Al3 As2 P1 (Cc) | PBE0@PBE | calculated Eg 2.77 eV
coloradoite (mercury telluride), (110) facet, 14.0-Å-thick slab | HSEsol | calculated Eg 0.82 eV; vs measured: bulk HgTe (zincblende, F-43m): band gap = 0.0 eV (298 K, zero-gap, direct)
Li3Al2GaO6 (C2/m) | HSE06 | calculated Eg 7.09 eV
LaSi2TaO8 (I-4m2), (100) surface, 10.3 Å film | PBE0@PBE | calculated Eg 5.70 eV
ordered ZrGe0.5Si0.5O4 (I-4) | HSE06@PBE | calculated Eg 6.21 eV
zinc-blende CdS (F-43m), (110) surface, 8.4 Å film | HSE06@PBE | calculated Eg 2.49 eV; vs measured: bulk CdS (cubic, F-43m): band gap = 2.5 eV (298 K)
ordered Sn0.5Ge0.5Se0.75Te0.25 (Pm) | PBE0@PBE (remark: doubtful: the k-points may have missed a band edge, or a crossing of bands) | calculated Eg 1.22 eV
YCu2Er (Fm-3m), (110) surface, 4.8 Å film | PBEsol | calculated Eg 0.00 eV
C1 Si3 (P3) | HSE06@PBE | calculated Eg 0.93 eV
ordered Sn0.25Ge0.25Si0.5O2 (P1) | HSE06@PBE | calculated Eg 4.88 eV
Sb2 Se1 Te2, sheet | PBEsol | calculated Eg 0.84 eV
aluminium phosphate (P21), (001) facet, 9.0-Å-thick slab | HSE06 | calculated Eg 5.45 eV; vs measured: bulk AlPO4 (phase not stated): optical gap = 8.1 eV
ordered Zr0.5Ti0.5O2 (P2/c) | HSE06 | calculated Eg 4.36 eV; vs measured: Zr0.5Ti0.5O2 (alloy, Pbcn): band gap = 3.65 eV (diffuse reflectance at room temperature)
MgCd3Se2Te2 (P3m1), (11-20) surface, 9.0 Å film | PBE | calculated Eg 1.62 eV
Cr1 Fe1 V2 (P4/mmm) | PBEsol | calculated Eg 0.00 eV
marcasite-type ruthenium diarsenide (Pnnm) | PBEsol | calculated Eg 0.47 eV; vs measured: band gap = 0.69 eV (powder, temperature-dependent resistivity)
HfSiC2 (R3m), (11-20) surface, 9.8 Å film | HSE06@PBE | calculated Eg 1.51 eV
Al5 Ga1 N6, (10-10) film, film thickness ca. 9 Å, Miller–Bravais indices {11-20} in the underlying hexagonal lattice | optB88-vdW | calculated Eg 2.83 eV
6H-ZnS (P63mc) | r2SCAN | calculated Eg 2.99 eV; vs measured: band gap = 3.84 eV (6H)
Ge4 Ir2 Ni1 Pd1 (Pm) | PW91 | calculated Eg 0.00 eV
ordered WS0.5Se1.5 (C2/m), sheet, 1L nanosheet | HSE06@PBE | calculated Eg 2.13 eV
As1 Cu1 Si1 Zr1 (P4/nmm), (100) facet, 3.7-Å-thick slab | PBE | calculated Eg 0.00 eV
Mo3 Te8 Ti1 (Pm), sheet, 1L nanosheet | LDA | calculated Eg 0.00 eV
B4 magnesium oxide, (11-20) facet, 5.0-Å-thick slab | HSE06@PBE | calculated Eg 4.37 eV; vs measured: bulk MgO (rock-salt, Fm-3m): band gap = 7.8 eV (approximate)